With PBEsol, we obtain for platinum (ε_biax = +1.5% in the (001) plane) a volume of 15.1 Å^3/atom. In the lab, unstrained Pt (Fm-3m) shows a volume of 15.08 Å³/atom (diffraction).

With PBEsol, we obtain for B2 MgAg (Pm-3m, cubic) (at p = 10 GPa) a volume of 15.9 Å^3/atom. Experimentally, MgAg (Pm-3m) at ambient pressure has a volume of 18.16 Å³/atom (diffraction).